Simulation summary

PBEsol gives Sc4YN5 (R-3m) a density of states within about 0.2 eV of the Fermi level of 0.031 states/eV per atom.

LDA gives TiSiN2O (#8) a mean electron effective mass of 1.76 electron masses.

PBE predicts that KLiTa2O6 (#146) has a mean electron effective mass of 0.77 electron masses.

LDA predicts that ScIn2AlO6 (Cm) (-2% biaxial strain in the (010) plane) has a mean electron effective mass of 0.33 electron masses.

PBEsol predicts that Ga3P2As (#156) (at 8 GPa) has a change in volume of -8.004 %.

r2SCAN gives A15 V3Au a volume of 14.2 Å³ per atom. Experiment gives V3Au (Pm-3m) a volume of 15.57 Å³/atom (diffraction).

rev-vdW-DF2 gives WCl6 (Im-3m) (-0.5% biaxial strain in the (001) plane) an energy relative to the unstrained cell of 0.263 meV/atom and a mean in-plane stress, positive in tension of -0.123 GPa.

PET-OMat-S+D3(BJ) (machine-learned potential) predicts that Mo2SSe3 (#164) (P-3m1 order with 5% unlike pairs) has a volume of 19.2 Å³ per atom.

rev-vdW-DF2 predicts that WZrSe2Te2 (#156) has a volume of 25.2 Å³ per atom.

PBEsol gives GaAl2As3 (#156) (-2.4% biaxial strain in the (0001) plane) a lattice constant a of 3.926 Å, a lattice constant c of 9.974 Å, a density of 4.347 g/cm³, a mean distance to the nearest neighbour of 2.427 Å, a shortest distance from Al to its first shell of neighbours of 2.424 Å and a longest distance from Al to its first shell of neighbours of 2.459 Å.

PW91 predicts that a two-dimensional crystal of PtO2 (-0.8% biaxial strain in its plane) has a computed band gap of 1.72 eV.

PET-OMAD-S (machine-learned potential) predicts that HfZrO4 (#115) (+1.6% biaxial strain in the (110) plane) has an energy relative to the unstrained cell of 6.797 meV/atom and a mean in-plane stress, positive in tension of 5.945 GPa.

LDA predicts that GeSi2O6 (C222) (remark: doubtful) has a hole mass (harmonic mean over directions) of 3.061 m_e.

PBE gives La2ScAlO6 (#123) (at 8 GPa) a lattice constant a of 5.466 Å, a lattice constant c of 3.931 Å, a density of 6.303 g/cm³, a mean distance to the nearest neighbour of 2.058 Å, a shortest distance from La to its first shell of neighbours of 2.733 Å and a longest distance from La to its first shell of neighbours of 2.758 Å.

r2SCAN predicts that Zn3InAlO6 (#160) (+1% biaxial strain in the (0001) plane) has a strain normal to the (0001) plane of -0.837 %.

LDA gives InLi3O2 (#67) (remark: doubtful: it relaxed to a cell whose proportions differ from the given one's by over 8%) a formation energy of -1.40 eV per atom.